With DFT-r2SCAN, we obtain for CsH₄Rb₃ [Pm-3m] a B_0 of 11 GPa.
Calculations on a sheet of AsGe₃P₂ with revPBE yield an E_mix (reference: GeP and GeAs sheets of the same type) of 5.468 meV per atom.
Calculations on Co₆Pd [C2/m] with MACE-MPA-0 (machine-learned potential) yield a cell volume per atom of 11.7 A^3/atom.
Calculations on a sheet of CdS₂Sn [R3m] (3 layers) with PBEsol+D3(BJ) (remark: doubtful) yield an E_vac − E_VBM of 6.40 eV.
Calculations on Sc4Al3Ru [Im-3m] with DFT-r2SCAN yield a G_VRH of 62.65 GPa, a Young's modulus (Voigt–Reuss–Hill average) of 155.4 GPa, a mixing enthalpy with respect to Pm-3m ScRu and Pm-3m ScAl of -40.12 meV per atom, a Poisson's ratio (Voigt–Reuss–Hill average) of 0.240, a polycrystalline longitudinal elastic wave velocity v_l of 6.706 km/s and an aggregate shear-wave velocity V_S of 3.921 km/s.
With EAM (force field), we obtain for a (001)-oriented surface of Al₂Cu₃ [C2/m] (12.7 Å film) a surface energy of 1.56 J m-2.
With PBE+rVV10L, we obtain for a (10-10)-oriented surface of NiAs-type STi (11.3 Å film) a calculated band gap of 0.00 eV.
Calculations on vanadium at the Ti position in HfO₈TiZr₂ [I-4] (1 in 4) with DFT-PBEsol yield a net μ_spin per cell of 0.998 Bohr magnetons and a maximum atom-resolved spin moment of 0.909 Bohr magnetons.
Calculations on EuGeSi₃Sr [Imm2] with PET-OMat-S (machine-learned potential) yield a formation enthalpy of -0.44 eV per atom.
Calculations on the (100) surface of Ru3Pt [Imm2] (8.1 Å film) with r²SCAN+SOC yield a work function φ of 4.76 eV.
Calculations on a sheet of Al₅GaS₂Se₄ with DFT-PBE yield a mean nearest-neighbor separation of 2.397 angstrom, a geometric thickness (center to center of the outermost atoms) of 4.990 angstrom, a lattice parameter a of 3.724 angstrom, a unit-cell parameter b of 19.30 angstrom, an average distance d_avg from Ga to the 4 nearest atoms of 2.462 angstrom and an average distance d_avg from Al to the 4 nearest atoms of 2.467 angstrom.
With DFT-PBEsol, we obtain for a (110)-oriented surface of bcc Sr (6.6 Å film) a mean nearest-neighbor separation of 3.900 angstrom, a separation of the film's two opposite outermost atomic planes of 3.121 angstrom and a shortest interatomic distance of 3.900 angstrom.
With r²SCAN+rVV10, we obtain for a sheet of Bi₂Sb₂Se₃Te₃ [Cm] (1 layer) (remark: doubtful) a CBM depth below vacuum of 4.79 eV.
Calculations on Mn₂Si₂Sm [I4/mmm] (under -3% of biaxial strain in the (001) plane (on the ordered crystal's own axes)) with DFT-r2SCAN yield a maximum atom-resolved spin moment of 5.121 Bohr magnetons.
Calculations on CoCuNiRh [Pmm2] with DFT-r2SCAN yield a calculated band gap of 0.00 eV.
With DFT-PBE, we obtain for a (11-20)-oriented surface of CoOPtSe [R3m] (6.3 Å film) an E_vac − E_VBM of 5.03 eV.
Measurements on MoO3 (Pnma) find a band gap of 2.9 eV (direct). With DFT-HSE06, we obtain for beta′-MoO₃ a calculated maximum bandgap in the neighbourhood of the Fermi energy of 2.828 eV and a calculated energy gap between occupied and unoccupied states of 2.828 eV.
Calculations on the point defect Al(As)× (site 5 of 6) in AlAs₂Ga [P3m1] (36-atom cell) with DFT-PBEsol yield a calculated energy gap between occupied and unoccupied states of 0.000 eV.
With DFT (LDA), we obtain for the (110) surface of MnAl [P4/mmm] (3.9 Å film) a magnetization M of 1.45 μ_B/atom.
Calculations on Al₉Nb₂Ta [Immm] with DFT-r2SCAN yield a lattice parameter a of 3.832 angstrom, a unit-cell parameter b of 8.545 angstrom, a lattice constant c of 11.49 angstrom, a theoretical density of 5.380 g cm⁻³, a mean nearest-neighbor separation of 2.708 angstrom and a shortest interatomic distance of 2.707 angstrom.
In experiments on bulk AsSe3Tl3 (R3m), the band gap is 1.3 eV. Calculations on a (11-20)-oriented surface of AsSe₃Tl₃ [R3m] (9.8 Å film) with HSE06@PBE yield a calculated minimum direct band gap of 1.600 eV.
With r²SCAN+D3(BJ), we obtain for Mo₂SSe₂Te [P2₁/m] a cell volume per atom of 21.5 A^3/atom.
With DFT-PBEsol, we obtain for thortveitite (Sc2Si2O7) [C2/m] (remark: doubtful: it includes the strain energy of another functional's geometry) a formation enthalpy of -3.20 eV per atom.
Calculations on the (110) surface of L10 PdPt [P4/mmm] (9.7 Å film) with DFT-r2SCAN yield a surface energy of 1.90 J m-2.
Calculations on Se substituting for P (next to 3 Ag and 6 Ca) in Ca3Ag3P2Bi [P3] (1 in 6) with DFT-r2SCAN yield a calculated energy gap between occupied and unoccupied states of 0.000 eV.
With TPSS, we obtain for a sheet of BiSb₃Se₆ a CBM depth below vacuum of 4.94 eV.
Calculations on Hg5SeTe4 [Cm] with DFT-PBEsol yield a lattice parameter a of 15.13 angstrom, a unit-cell parameter b of 4.571 angstrom, a lattice constant c of 11.16 angstrom, a theoretical density of 7.888 g cm⁻³, a mean nearest-neighbor separation of 2.758 angstrom and a conventional unit-cell parameter β of 119.7 °.
Calculations on the (110) surface of HfZrO4 [I41/a] (7.1 Å film) with DFT-r2SCAN (remark: doubtful: it includes the strain energy of another functional's geometry) yield a surface energy of 1.25 J m-2.
Experimentally, C (graphene, P63/mmc) has a work function of 4.6 eV (monolayer). With DFT-r2SCAN, we obtain for a sheet of graphite (C) [P6₃/mmc] (4 layers) (remark: doubtful) a work function φ of 4.37 eV.
Calculations on AlGaN₁₀Sc₈ [P-1] with DFT-r2SCAN (remark: doubtful: it includes the strain energy of another functional's geometry) yield a formation enthalpy of -1.88 eV per atom.
Calculations on the point defect P(O) (next to 1 Ta) in O₈ScTa₂Y [P2] (1 in 16) with DFT-PBE yield a ΔE_sub of 7.26 eV.
Calculations on a (110)-oriented surface of F₄InTi [P-43m] (7.2 Å film) with DFT-PBEsol yield a surface energy of 0.04 J m-2.